Simulation summary

r²SCAN+rVV10 run on monoclinic TiTeSe (P2_1/m) finished: energy of formation = -1.06 eV per atom
DFT-r2SCAN run on HfIr3 (Pm-3m), (110) surface finished: work function = 4.48 eV
an estimate of Ce³⁺'s light (r²SCAN+U ΔSCF and a learned potential's force constants) run on cubic NaSr4B3N6 (Im-3m) finished: estimated Stokes shift of Ce³⁺ = 0.21 eV, estimated width of each of Ce³⁺'s two emission bands at 300 K = 187 meV
r²SCAN+D4 run on monoclinic Ta2NbTe6 (tantalum niobium telluride) (C2/m) finished: volume = 27.1 Å³ per atom
DFT-r2SCAN run on monoclinic Zn3TeSe2 (Cc) finished: density = 5.42 g/cm³, energy above competing phases = 15 meV/atom, cohesive energy = 2.69 eV/atom
DFT-r2SCAN run on tetragonal TaNi15Sb4 (tantalum nickel antimonide) (P4/mmm) finished: volume = 12.5 Å³ per atom
DFT-r2SCAN run on trigonal Pt-Sn-Bi compound Pt3SnBi5 (0001) (P31m) (remark: on the Sn side of (0001), C next to Bi, O to Bi and Sn) finished: barrier to splitting gaseous CO2 in r2SCAN = 2.371 eV, barrier to splitting adsorbed CO2 in r2SCAN = 2.45 eV, transition-state energy for splitting CO2 in r2SCAN = 2.37 eV
DFT-HSE06 run on Sb2(TeO3)3 (P21/c) finished: theoretical band gap = 4.16 eV